* La2RhIr3As4 (P-4m2): r2SCAN magnetization 0.035 T, spin polarization at EF 11 %
* K3CeY2Se6 (C2/m): r2SCAN+rVV10 magnetization 0.033 T
* La8Sb5Te (I-4): r2SCAN+rVV10 magnetization 0.033 T, spin polarization at EF -8 %
* LiCrSnF6 (P312): r2SCAN+U magnetization 0.29 T
* Ta3TiSe6 (P6322): r2SCAN magnetization 0.059 T, spin polarization at EF 80 %
* MnPtGa (P-62m): r2SCAN magnetization 1.04 T, spin polarization at EF -17 % [measured: MnPtGa (Ni2In type, P63/mmc): saturation moment per atom 0.8767 μB (powder, 4 K, VSM magnetometry)]
* double perovskite OsMgBa2O6: r2SCAN magnetization 0.18 T, spin polarization at EF 100 %
* PtNi4Mn (F-43m): r2SCAN magnetization 1.09 T, spin polarization at EF -71 %
* C8H8Cu3Na2O16 (P-1): r2SCAN+U+rVV10 magnetization 0.028 T
* ZrCr2Se4 (C2/m): r2SCAN magnetization 0.59 T, spin polarization at EF 70 %
* Pd4Ni (I4/mmm): r2SCAN magnetization 0.36 T, spin polarization at EF -63 %
* MgNi9Al2 (P4/mmm): r2SCAN magnetization 0.28 T, spin polarization at EF -57 %
* BaAsTeO6 (P312): r2SCAN magnetization 0.057 T, spin polarization at EF 58 %
* MgCr3S6O24 (R3): r2SCAN+U magnetization 0.22 T
* GaNiAg2F8 (P2/m): r2SCAN+U magnetization 0.22 T
* Na2UTi2S6 (C2/m): r2SCAN magnetization 0.20 T, spin polarization at EF 100 %
* rruffite (Ca2Cu(AsO4)2·2H2O): r2SCAN magnetization 0.057 T
* Mn3OF5 (C2/m): r2SCAN+U magnetization 1.47 T, spin polarization at EF 100 %
* Pu2HBr3 (C2/m): r2SCAN+U magnetization 0.83 T, spin polarization at EF 100 %
* GaRhNiV (F-43m): r2SCAN magnetization 0.53 T, spin polarization at EF 24 %
* VSc2Tl3S6 (C2/m): r2SCAN magnetization 0.086 T
* FeMn3Li4O8 (R-3m): r2SCAN+U magnetization 0.56 T
* Ga6Ni6Hf (Immm): r2SCAN magnetization 0.076 T, spin polarization at EF 25 %
* Pu2Rb5F12 (C2/m): r2SCAN+U magnetization 0.28 T, spin polarization at EF 100 %
* PdNi6Co (P4/mmm): r2SCAN magnetization 0.87 T, spin polarization at EF -70 %
* AlRuCrHf (F-43m): r2SCAN magnetization 0.57 T
* Cu5Ti3 (Fmmm): r2SCAN magnetization 0.23 T, spin polarization at EF 12 %
* VGd4O4Se4 (C2/m): r2SCAN magnetization 0.046 T
* RbLiPuS3 (Cmcm): r2SCAN+rVV10 magnetization 0.31 T
* Pu3YNa4S8 (R-3m): r2SCAN magnetization 0.46 T
* Cu2NaK2Cl6 (C2/m): r2SCAN+rVV10 magnetization 0.041 T, spin polarization at EF -100 %
* Fe3Rh4Zn (R-3m): r2SCAN magnetization 1.49 T, spin polarization at EF -51 %